BaGe2F6 (Immm) by DD-r²SCANH => calculated bandgap 6.4 eV
Cu2ZnSnS2Se2 (C2) by DFT (PBEsol) => frequency of the lowest Γ-point optical mode (negative values denote imaginary frequencies) 62.88 cm⁻¹
orthorhombic CdSe₃Sr₂ (Immm, #71) by HSE06 hybrid DFT => volume 28 A^3/atom
triclinic Na₂Rb₂S₃SeZr (P1, #1) by SG4 (remark: doubtful) => hole effective mass (harmonic mean over directions) 3.312 mₑ
cubic AgCaPdY (F4̄3m, #216) by HSE06 hybrid DFT => ΔEf -0.6 eV/atom
rhombohedral Cs₃PS₃ (R3m, #160), uniaxially strained by +0.75% along [11̄00] by r2SCAN meta-GGA => static dielectric constant κ 9
delafossite CoO₂Pd (R3̄m, #166) by vdW-DF3-opt1 => density of states within about 0.2 eV of the Fermi energy 0.183 states/eV per atom, Fermi-surface average of vF 4.734 10⁵ m/s
HgBe3S2Se2 (Pmm2), -0.8% biaxial strain in the (001) plane by HSE06 hybrid DFT => calculated bandgap 2.3 eV
rhombohedral I₆InK₂Tl (R3, #146) by DFT (PBEsol) => elastic-constant Debye temperature TD 90.70 K
In2AlSb3 (Cm) by DFT (PBEsol) => unit-cell parameter a 6.424 angstrom, cell length b 5.745 angstrom, unit cell dimension c 8.486 angstrom, theoretical density 6.772 g/cm³, nearest-neighbor distance averaged over all atoms 2.888 angstrom, β (conventional cell) 103.1 °
orthorhombic Al₄As₃Sb (Pmm2, #25), 1.5 GPa by HSE06 hybrid DFT => calculated minimum direct band gap 1.478 eV
YHf2B6 (P6/mmm) by r²SCAN+D3(BJ)-ATM => ΔEf -0.9 eV/atom
Ti3WNi2 (P4/mmm) by HSE06 hybrid DFT (remark: doubtful: it includes the strain energy of another functional's geometry) => ΔEf -0.2 eV/atom
pyrargyrite Ag₃S₃Sb by r2SCAN meta-GGA => ΔEf -0.2 eV/atom [measured: formation enthalpy -141 kJ/mol, or -0.209 eV per atom (at 298 K, by electromotive force measurements)]
tetragonal PbSe₅Sr₄ (I4/m, #87), in the unit cell of Sr₄PbS₅ by DFT (PBEsol) => frequency of the lowest Γ-point optical mode (negative values denote imaginary frequencies) 50.31 cm⁻¹, average high-frequency dielectric constant 7.375, orientationally averaged refractive index in the long-wavelength limit 2.716, signed birefringence (nε − nω) 0.337
cubic CuIrTiZn (F4̄3m, #216) by r2SCAN meta-GGA => calculated bandgap 0.0 eV